Computed values

We ran LAK on Sb incorporated on the Te sublattice (site 1 of 2) in ordered WS0.5Se0.5Te [P3m1] (1/8 substitution) (remark: doubtful: it includes the strain energy of another functional's geometry) and found that its substitution energy is 1.0 eV. When Mo incorporated on the Ti sublattice (site 2 of 2) in ordered Zr0.2Ti0.8N [C2/m] (1/12 substitution) is calculated with DFT-PBEsol, the substitution energy is 2.9 eV. We ran PW91 on H substituting for O in RuO2 [Pa-3] (1 in 16) (remark: doubtful: it includes the strain energy of another functional's geometry) and found that its substitution energy is 2.9 eV. Measurements on bulk Cu2GeS3 (Cc) find a band gap of 1.65 eV (powder, 295 K, quantum-efficiency edge). We ran DFT-PBE on a monoclinic copper germanium sulfide(010) slab [Cc] (t_film = 17.0 Å) and found that its calculated direct gap Eg,dir is 0.315 eV. When Ge incorporated on the Al sublattice (site 2 of 2) in D022 niobium trialuminide [I4/mmm] (1/27 substitution) is calculated with DFT-PBEsol, the substitution energy is 0.4 eV. We ran DFT-PBE on Nb2CN [P3m1] (remark: doubtful) and found that its avg. Fermi velocity vF is 3.229 10⁵ m/s. When a Ga4C3(11-20) slab [R-3m] (t_film = 5.1 Å) is calculated with DFT-PBEsol, the work function Φ is 4.4 eV. We ran MACE-MPA-0 (machine-learned potential) on HfSnS4 [Pc] and found that its formation enthalpy is -0.8 eV atom⁻¹. When a CoFe(11-20) slab [P-6m2] (t_film = 5.0 Å) is calculated with DFT-PBE (remark: not the ground state; doubtful), the spin polarization near EF is -81.90 %. We ran DFT (LDA) on an ultrathin sheet of ordered PtS0.75SeTe0.25 [Pm] (2-layer) (remark: doubtful) and found that its density of electronic states g(E) within roughly 0.2 eV on either side of the Fermi level is 0.173 states/eV per atom. We ran DFT-PBE on an ultrathin sheet of Sb2Se2Te and found that its ionization potential is 5.5 eV. Experiment gives BeSe (F-43m) a band gap of 4.0 eV. When zinc-blende beryllium selenide is calculated with PBE0@PBE, the calculated band gap is 4.1 eV.